tetragonal Al1 Co1 Nb1 Ru1 (P4mm, no. 99), neutral Al on the Nb site (next to 1 Al, 8 Co and 5 Nb), 48-atom cell, from the pure elements; MACE-MPA-0 (machine-learned potential) (remark: not the ground state); ΔEf: -1.25 eV
orthorhombic Ge3 La2 Sn1 Zn4 (C222, no. 21), Al on the Ge site (4-fold site), 1 in 9; GGA-PBEsol; D(E) averaged from about 0.4 eV below to about 0.4 eV above EF: 0.429 states/eV per atom
monoclinic Co1 Ni3 (C2/m, no. 12); GGA-PBEsol; average volume per atom: 10.4 A^3/atom
LaMnGe (P4/nmm); LDA; D(E) averaged from about 0.4 eV below to about 0.4 eV above EF: 0.965 states/eV per atom; spin polarization near the Fermi level: -23.84 %; largest on-site spin moment: 3.909 μ_B [measured: ordered moment 2.41 μB (for Mn, 280 K, neutron powder diffraction)]
tetragonal Al1 B1 N2 (P-4m2, no. 115), (100) surface, 7.0 Å film; HSE12s; conduction band minimum below the vacuum level: 2.88 eV
tetragonal Si1 Ti2 (I4/mcm, no. 140), (100) surface, 6.1 Å film; HSE; D(E) averaged from about 0.2 eV below to about 0.2 eV above EF: 0.501 states/eV per atom
orthorhombic Ag1 S4 Ti1 Y1 (Imma, no. 74); GGA-PBEsol; E_f: -1.35 eV/atom
Pt3Pd4Au (C2/m); r²SCAN; cell length a: 8.825 angstrom; lattice parameter b: 3.935 angstrom; c: 7.903 angstrom